Compound; Space group; Case; expt.; Method; Remark; Result
CuAu-ordered Ga0.5Al0.5N; -; -; -; DFT-LDA; doubtful: it includes the strain energy of another functional's geometry; energy relative to the Cm phase 8.64 meV per atom
ordered W0.5Mo0.5O3; Fm-3m, No. 225; +1.2% (001) biaxial strain; -; DFT (PBEsol); doubtful: the gap is so narrow that the bands may be crossed or inverted; calculated direct gap E_g,dir 0.121 eV
ordered TaW1.5Mo0.5N3; P3m1, No. 156; -; -; PET-OMat-S (machine-learned potential); -; "C44 40.98 GPa; Poisson's ratio (Voigt–Reuss–Hill average) 0.406; polycrystalline longitudinal elastic wave velocity v_l 5.220 km/s; S-wave velocity of the polycrystalline material 2.079 km/s; Θ_D (elastic) 303.6 K"
Hf1 Pt1 Si1; Pnma, No. 62; -; -; PET-MAD-S 1.6 (machine-learned potential); -; softest optical mode frequency at q = 0 (negative if unstable) 69.92 cm-1
InGaBAs3; P3m1; -; -; SevenNet-l3i5 (machine-learned potential); -; softest optical mode frequency at q = 0 (negative if unstable) 43.56 cm-1
HfZr3O8; P-4m2; +1.5% biaxial strain in the (100) plane; -; GW (G0W0 from PBEsol); -; calculated direct gap E_g,dir 5.754 eV
Al1 Ba1 Si1; P-6m2, No. 187; -0.5% (0001) biaxial strain; -; r²SCAN+D3(BJ); -; volume 27 A^3/atom
α-PbO2-type tin dioxide; Pbcn, No. 60; -; SnO2 (Pbcn): band gap = 3.74 eV (film, optical transmission); optB88-vdW; -; calculated direct gap E_g,dir 1.277 eV
Sr3Ni8Pb3; Pnnm; -; -; DFT (PBE); -; magnetic moment 0.0 μB/atom
In1 Sb1 Se2 Te1; R3m, No. 160; -1% (0001) biaxial strain; -; PBE+D3(BJ); -; volume 27 A^3/atom
Nb1 S4 W1; P-6m2, No. 187; +0.5% (0001) biaxial strain; -; PBE+D3(BJ); -; ε_zz (z normal to the (0001) plane) -0.098 %
Ba3 O9 Pb2 Zr1; P-3m1, No. 164; -; -; DFT (PBEsol); -; softest optical mode frequency at q = 0 (negative if unstable) -86.85 cm-1